crystal & space group & system & functional & remark & result & lab value \\
\hline
ordered Mg₀.₅Zn₁.₅LaAl₂ & No. 21 & Ga_Al (site 1 of 3), 1-in-12 replacement & HSE06 & - & D(E) averaged from about 0.4 eV below to about 0.4 eV above EF 0.273 states/eV per atom & - \\
TiPtS₂Se₂ & No. 6 & v_S⁰ (next to 1 Pt and 2 Ti), vs. pure elements, 24 atoms/cell & rVV10 & doubtful: the cells may differ in a second way, such as a distortion that only some of them made, so their differences needn't come from the stated change & formation energy 1.5 eV & - \\
Ta₄W₂Mo₃ & No. 164 & Hf_Ta (next to 7 Mo, 4 Ta and 3 W), x_Hf = 6.25% & MS1 & - & D(E) averaged from about 0.4 eV below to about 0.4 eV above EF 0.647 states/eV per atom & - \\
Ti₃Al & No. 194 & As_Ti, 1-in-18 replacement & r2SCAN+SOC & - & substitution energy E_sub -0.7 eV & - \\
Cu3Al & P3m1 & Ga substituting for Al (site 1 of 2), 25% Ga & LDA & doubtful: the k-mesh, or the interpolation on it, may be too coarse & D(E) averaged from about 0.4 eV below to about 0.4 eV above EF 0.297 states/eV per atom & - \\
AgCu₈ & No. 139 & - & r²SCAN & - & unit-cell edge length a 2.629 Å; c 31.58 Å & - \\
TiAg₄ & No. 87 & (100) slab, film 16.1 angstroms in thickness & vdW-DF-cx & - & D(E) averaged from about 0.2 eV below to about 0.2 eV above EF 0.705 states/eV per atom & - \\
Mg2Cu3P & P63/mmc & (10-10) surface, 8.6 Å film & r²SCAN & - & D(E) averaged from about 0.2 eV below to about 0.2 eV above EF 0.173 states/eV per atom & - \\
MgS₂O₇ & No. 2 & Te_S (4-fold site), 1-in-8 replacement & PBEsol & - & substitution energy E_sub 3.5 eV & - \\
Nb₂Pd & No. 140 & (101) slab, film 4.0 angstroms in thickness & r²SCAN & - & surface energy per unit area 2.0 J/m2 & - \\
InAu2SbBi2 & Cm & - & r²SCAN & doubtful: it relaxed to a cell whose proportions differ from the given one's by over 8% & computed bandgap 0.0 eV & - \\
SnSi3 & Pmmn & (100) surface, 12.1 Å film, hydrogen-capped & PBEsol & - & ionization potential (IP) 4.6 eV & - \\
Ca₃Mg₂Zn₂ & - & film, in (100) orientation,, ~11 Å thick, indexed on the ordered crystal's axes, outermost Mg replaced by Al & PBEsol & - & D(E) averaged from about 0.2 eV below to about 0.2 eV above EF 0.786 states/eV per atom & - \\
SrPd2GaSn & P4/nmm & (100) surface, 4.6 Å film & LDA & - & work function 3.3 eV & - \\
MgC₂ & No. 136 & Ru_Mg, 1-in-16 replacement & HSE06 & - & substitution energy E_sub 1.8 eV & - \\
CaCuBi & No. 216 & - & PET-MAD-S 1.6 (machine-learned potential) & - & bulk modulus K 49 GPa & - \\
4Hb-TaS2 & P63/mmc & sheet, 2 layers & rVV10 & doubtful & work function 6.0 eV & TaS2 (P-3m1): work function = 5.2 eV \\
Mn₃Fe₃Sn₂ & No. 6 & - & r²SCAN & - & magnetic moment per atom 1.9 μB per atom & - \\
Pd₈SbSe₂ & No. 12 & (100) slab, film 20.9 angstroms in thickness & HSE06 & doubtful: it includes the strain energy of another functional's geometry & surface energy per unit area 0.5 J/m2 & - \\
WMo₂ReS₈ & No. 8 & - & MACE-MPA-0 (machine-learned potential) & doubtful: it includes the strain energy of another functional's geometry & formation energy -0.7 eV per atom & - \\
Ni₂Cu₁₃ & No. 2 & - & PBEsol & - & lowest zone-center optical phonon frequency (negative if imaginary) 115.8 cm^-1 & - \\
SrCo₂Sb₂ & No. 139 & - & r²SCAN & - & computed bandgap 0.0 eV & - \\
Ti2Ru5Al3 & P2/m & - & PBEsol & - & lowest zone-center optical phonon frequency (negative if imaginary) 136.0 cm^-1 & - \\
YNi4ZnSn2 & R-3m & (11-20) surface, 10.5 Å film & HISS & - & D(E) averaged from about 0.2 eV below to about 0.2 eV above EF 0.358 states/eV per atom & - \\
VPt4SSe9 & P3m1 & neutral Pt vacancy (site 2 of 4), 45-atom cell & r2SCAN+D3(BJ) & - & average outward movement of the atoms coordinating the defect site 0.037 Å; largest atomic shift in the host crystal 0.295 Å & - \\
CuNi₅Te₈ & No. 119 & v_Ni⁰ (4-fold site), vs. pure elements, 28 atoms/cell & rMS-RPBEl & doubtful: it includes the strain energy of another functional's geometry & formation energy 0.2 eV & - \\
ordered Zr₃In₀.₇₅Ga₀.₂₅ & No. 123 & In_Zr⁰ (site 2 of 5), vs. pure elements, 32 atoms/cell & r2SCAN+SOC & doubtful: it includes the strain energy of another functional's geometry & formation energy -0.4 eV & - \\
HfPd₆Zn₅ & No. 65 & (010) slab, film 6.0 angstroms in thickness & HSE12 & doubtful: it includes the strain energy of another functional's geometry & surface energy per unit area 1.4 J/m2 & - \\
Mg₃HfNi₄ & No. 123 & (110) slab, film 8.7 angstroms in thickness & PBEsol & - & D(E) averaged from about 0.2 eV below to about 0.2 eV above EF 0.577 states/eV per atom & - \\
In₂TeMoO₈ & No. 65 & (010) slab, film 10.4 angstroms in thickness & r²SCAN & - & ionization potential (IP) 5.5 eV & - \\
VPtS4 & C2/m & neutral Pt vacancy, 36-atom cell & r²SCAN & - & D(E) averaged from about 0.4 eV below to about 0.4 eV above EF 0.249 states/eV per atom; spin polarization near EF 50.77 %; total spin moment ms of the cell 5.999 μB; maximum local spin moment 1.497 μB & - \\
CaY2Cu & P4/mmm & Au substituting for Cu, 1 in 8 & HSE06 & - & substitution energy E_sub -1.4 eV & - \\